{"compound": "CoFeInV", "space_group": "F-43m, #216", "method": "DFT (PBEsol)", "remark": "not the ground state", "elastic stiffness coefficient c12 [GPa]": 181.1, "elastic stiffness coefficient c44 [GPa]": 68.06, "largest local spin magnetic moment μ_spin [μB]": 0.781, "VRH Poisson's ratio": 0.396, "longitudinal wave velocity of the polycrystalline aggregate [km s⁻¹]": 5.316, "transverse sound velocity vt of the polycrystalline aggregate [km s⁻¹]": 2.211}
{"compound": "Fe2PdPt", "space_group": "P4/mmm, #123", "method": "DFT (PBEsol)", "elastic stiffness coefficient c12 [GPa]": 179.1, "elastic stiffness coefficient c13 [GPa]": 170.4, "elastic stiffness coefficient c33 [GPa]": 318.0, "elastic stiffness coefficient c44 [GPa]": 127.3, "largest local spin magnetic moment μ_spin [μB]": 2.925, "VRH Poisson's ratio": 0.300}
{"compound": "MnIrGa", "space_group": "I4mm", "method": "DFT (PBEsol)", "remark": "not the ground state", "elastic stiffness coefficient c12 [GPa]": 110.7, "elastic stiffness coefficient c13 [GPa]": 175.4, "elastic stiffness coefficient c33 [GPa]": 282.8, "elastic stiffness coefficient c44 [GPa]": 95.63, "largest local spin magnetic moment μ_spin [μB]": 1.346, "VRH Poisson's ratio": 0.304}
{"compound": "CoFe2Sn", "space_group": "F-43m, #216", "method": "BEEF-vdW", "elastic stiffness coefficient c12 [GPa]": 129.8, "elastic stiffness coefficient c44 [GPa]": 98.21, "largest local spin magnetic moment μ_spin [μB]": 2.740, "VRH Poisson's ratio": 0.324, "longitudinal wave velocity of the polycrystalline aggregate [km s⁻¹]": 5.064, "transverse sound velocity vt of the polycrystalline aggregate [km s⁻¹]": 2.587}
{"compound": "CoNi3", "space_group": "R-3m, #166", "method": "DFT (PBEsol)", "elastic stiffness coefficient c12 [GPa]": 156.9, "elastic stiffness coefficient c13 [GPa]": 123.2, "elastic stiffness coefficient c33 [GPa]": 449.0, "elastic stiffness coefficient c44 [GPa]": 99.07, "largest local spin magnetic moment μ_spin [μB]": 1.710, "VRH Poisson's ratio": 0.286, "experimental value": "CoNi3 (alloy, Fm-3m): ordered moment = 1.9 μB (for Co, neutron diffuse scattering)"}
{"compound": "TaCo2In", "space_group": "Fm-3m", "method": "DFT (PBEsol)", "elastic stiffness coefficient c12 [GPa]": 161.8, "elastic stiffness coefficient c44 [GPa]": 116.8, "largest local spin magnetic moment μ_spin [μB]": 1.020, "VRH Poisson's ratio": 0.305, "longitudinal wave velocity of the polycrystalline aggregate [km s⁻¹]": 5.165, "transverse sound velocity vt of the polycrystalline aggregate [km s⁻¹]": 2.736}
{"compound": "CrNY2", "space_group": "R-3m, #166", "method": "DFT (PBEsol)", "elastic stiffness coefficient c12 [GPa]": 39.96, "elastic stiffness coefficient c13 [GPa]": 26.88, "elastic stiffness coefficient c33 [GPa]": 57.61, "elastic stiffness coefficient c44 [GPa]": 39.76, "largest local spin magnetic moment μ_spin [μB]": 3.587, "VRH Poisson's ratio": 0.195}
{"compound": "Ag2CeGa", "space_group": "Fm-3m, #225", "method": "DFT (PBEsol)", "elastic stiffness coefficient c12 [GPa]": 79.27, "elastic stiffness coefficient c44 [GPa]": 12.75, "VRH Poisson's ratio": 0.429, "longitudinal wave velocity of the polycrystalline aggregate [km s⁻¹]": 3.474, "transverse sound velocity vt of the polycrystalline aggregate [km s⁻¹]": 1.225, "θD from elastic constants [K]": 152.6}
{"compound": "AlFeRh2", "space_group": "P4/mmm, #123", "method": "DFT (PBEsol)", "elastic stiffness coefficient c12 [GPa]": 126.3, "elastic stiffness coefficient c13 [GPa]": 166.3, "elastic stiffness coefficient c33 [GPa]": 314.7, "elastic stiffness coefficient c44 [GPa]": 125.2, "largest local spin magnetic moment μ_spin [μB]": 3.120, "VRH Poisson's ratio": 0.304}
{"compound": "AlCo2Si", "space_group": "P4/mmm, #123", "method": "DFT (PBEsol)", "elastic stiffness coefficient c12 [GPa]": 103.0, "elastic stiffness coefficient c13 [GPa]": 164.1, "elastic stiffness coefficient c33 [GPa]": 324.1, "elastic stiffness coefficient c44 [GPa]": 141.5, "largest local spin magnetic moment μ_spin [μB]": 0.592, "VRH Poisson's ratio": 0.276}